DFT results

Formula & Symmetry & Case & Theory & Result & measured \\
\hline
C1 Nb1 V1 & I-4m2 & - & PBEsol & in-plane ρ0 × λ (⊥ c) 9.230 10⁻¹⁶ Ω m²; ρλ product along [001] 16.09 10⁻¹⁶ Ω m²; Poisson's ratio (Voigt–Reuss–Hill average) 0.343; longitudinal wave velocity of the polycrystalline aggregate 6.621 km/s; vt (polycrystal) 3.236 km/s; elastic-constant Debye temperature TD 464.6 K & - \\
B2 MgAu & Pm-3m & -2.4% [001] uniaxial strain & r2SCAN & in-plane ρ0 × λ (⊥ c) 8.773 10⁻¹⁶ Ω m²; ρλ product along [001] 8.751 10⁻¹⁶ Ω m²; strain energy -0.505 meV per atom; σ (uniaxial, tension positive) -0.643 GPa & - \\
hexagonal close-packed osmium & - & - & PBEsol & in-plane ρ0 × λ (⊥ c) 6.435 10⁻¹⁶ Ω m²; ρλ product along [001] 4.306 10⁻¹⁶ Ω m² & - \\
Co2 Mo1 Ru1 & P4/mmm & - & r2SCAN & in-plane ρ0 × λ (⊥ c) 10.82 10⁻¹⁶ Ω m²; ρλ product along [001] 7.402 10⁻¹⁶ Ω m² & - \\
B2 AuZn & Pm-3m & biaxially strained by +0.8% in the (001) plane & PBEsol & in-plane ρ0 × λ (⊥ c) 8.163 10⁻¹⁶ Ω m²; ρλ product along [001] 8.122 10⁻¹⁶ Ω m²; mean in-plane stress σ∥ (positive = tensile) -0.139 GPa & - \\
Ge1 Ru2 Ti1 & P4/mmm & - & PBEsol & in-plane ρ0 × λ (⊥ c) 17.81 10⁻¹⁶ Ω m²; ρλ product along [001] 43.82 10⁻¹⁶ Ω m²; Poisson's ratio (Voigt–Reuss–Hill average) 0.321; longitudinal wave velocity of the polycrystalline aggregate 6.133 km/s; vt (polycrystal) 3.151 km/s; elastic-constant Debye temperature TD 438.4 K & Ge1 Ru2 Ti1 (Fm-3m): Debye temperature = 487 K (polycrystal, calorimetric, low-temperature heat capacity) \\
C1 Hf2 N2 Ti1 & P3m1 & - & PBEsol & in-plane ρ0 × λ (⊥ c) 8.747 10⁻¹⁶ Ω m²; ρλ product along [001] 12.25 10⁻¹⁶ Ω m²; Poisson's ratio (Voigt–Reuss–Hill average) 0.220; longitudinal wave velocity of the polycrystalline aggregate 6.738 km/s; vt (polycrystal) 4.036 km/s; elastic-constant Debye temperature TD 597.6 K & - \\
fcc calcium & Fm-3m & biaxially strained by -4.5% in the (001) plane & PBEsol & in-plane ρ0 × λ (⊥ c) 13.17 10⁻¹⁶ Ω m²; ρλ product along [001] 13.75 10⁻¹⁶ Ω m²; strain energy 12.09 meV per atom; mean in-plane stress σ∥ (positive = tensile) -1.181 GPa & - \\
In & I4/mmm & - & r2SCAN & in-plane ρ0 × λ (⊥ c) 6.764 10⁻¹⁶ Ω m²; ρλ product along [001] 7.921 10⁻¹⁶ Ω m² & - \\
NiRhAl2 & P4/mmm & - & PBEsol & in-plane ρ0 × λ (⊥ c) 6.811 10⁻¹⁶ Ω m²; ρλ product along [001] 16.69 10⁻¹⁶ Ω m² & - \\
B2 YZn & Pm-3m & +3% uniaxial strain along [001], other dimensions held & PBEsol & in-plane ρ0 × λ (⊥ c) 12.18 10⁻¹⁶ Ω m²; ρλ product along [001] 9.667 10⁻¹⁶ Ω m²; strain energy 5.251 meV per atom; σ (uniaxial, tension positive) 2.584 GPa & - \\
body-centered cubic tantalum & - & biaxially strained by +0.75% in the (001) plane & PBE & in-plane ρ0 × λ (⊥ c) 4.395 10⁻¹⁶ Ω m²; ρλ product along [001] 4.200 10⁻¹⁶ Ω m²; strain energy 1.265 meV per atom; mean in-plane stress σ∥ (positive = tensile) 1.577 GPa & - \\